{"compound": "B4PAsSb2", "space_group": "Pmm2", "system": "at 4 GPa", "method": "DFT-LDA", "cell volume per atom [Å3/atom]": 14.3}
{"compound": "rhombohedral MgVI4", "space_group": "R-3m, no. 166", "system": "under uniaxial strain of +1.2% in the [11-20] direction", "method": "rVV10", "cell volume per atom [Å3/atom]": 33.7}
{"compound": "orthorhombic Zn3Y6Al2In", "space_group": "Immm, no. 71", "method": "HSE12s", "cell volume per atom [Å3/atom]": 23.9}
{"compound": "tetragonal Rb2SrCdAs2", "space_group": "P-4m2, no. 115", "method": "r2SCAN meta-GGA", "cell volume per atom [Å3/atom]": 33.7}
{"compound": "monoclinic HgTl2PbCl4", "space_group": "C2/m, no. 12", "system": "-2% equibiaxial strain in (100)", "method": "SevenNet-l3i5 (machine-learned potential)", "cell volume per atom [Å3/atom]": 34.0}
{"compound": "Mn3GaC", "space_group": "Pm-3m", "experiment": "volume = 11.83 Å³/atom (diffraction)", "method": "DFT (PBEsol)", "cell volume per atom [Å3/atom]": 10.6}
{"compound": "MgCd2O3", "space_group": "Immm", "method": "r2SCAN meta-GGA", "cell volume per atom [Å3/atom]": 12.0}
{"compound": "elpasolite cesium silver bismuth chloride", "experiment": "volume = 31.43 Å³/atom (293 K, diffraction)", "method": "r²SCAN+SOC", "cell volume per atom [Å3/atom]": 31.6}
{"compound": "orthorhombic Ba4In2AlGaO10", "space_group": "Imm2, no. 44", "method": "r2SCAN meta-GGA", "cell volume per atom [Å3/atom]": 15.5}
{"compound": "rhombohedral InAlPSb", "space_group": "R3m, no. 160", "method": "HISS", "cell volume per atom [Å3/atom]": 27.0}
{"compound": "TiRu2Pt2Al3", "space_group": "P4mm", "method": "HISS+SOC", "cell volume per atom [Å3/atom]": 13.8}
{"compound": "tetragonal MoVSi", "space_group": "P4/nmm, no. 129", "method": "r2SCAN meta-GGA", "cell volume per atom [Å3/atom]": 13.8}